In2Ga2NSb3 (P3m1)
functional: LDA
density of states within about 0.2 eV of the Fermi level: 0.188 states/eV per atom

Rb2KI3 (P-3m1)
functional: HSE06+BSE
refractive index at 589 nm with excitons: 1.911

Sn3ZrS6Se2 (C2/m)
functional: r²SCAN
mean distance from the Zr site to its 6 nearest neighbours: 2.636 Å

TlNaTe2 (P-4m2)
functional: PBEsol+D3(BJ)
volume: 37.2 Å³ per atom

Ba2InO3F (P4/nmm)
functional: HSE06
theoretical band gap: 3.63 eV
lab value: band gap 4.28 eV (powder, diffuse reflectance)

NiPtIr2 (I-4m2), +1.5% biaxial strain in (001), no Poisson relaxation
functional: r²SCAN
theoretical band gap: 0.00 eV

NaRbGe2H6 (Pm)
functional: PET-OMat-S (machine-learned potential)
remark: doubtful: it relaxed to a cell whose proportions differ from the given one's by over 8%; without LO-TO splitting
highest zone-center phonon: 1778 cm⁻¹

Ti3Si3Mo2Ru4 (I4/mmm)
functional: MS0
formation energy: -0.63 eV per atom

Be4CdS2Se3 (Imm2), -1.5% [010] uniaxial strain
functional: r²SCAN
longest distance from Cd to its first shell of neighbours: 2.599 Å
mean transverse strain: 0.326 %

AlZnPd2 (Fm-3m)
functional: TM
density of states within about 0.4 eV of the Fermi level: 0.380 states/eV per atom

anatase-type TaNO, (001) in-plane biaxial strain of -4.5%
functional: HSE06+BSE
binding energy of the lowest direct exciton: 0.281 eV
energy of the lowest bright exciton: 3.107 eV
refractive index at 589 nm with excitons: 2.761

BaKAs (P63/mmc)
functional: sX-LDA
theoretical smallest direct gap: 0.688 eV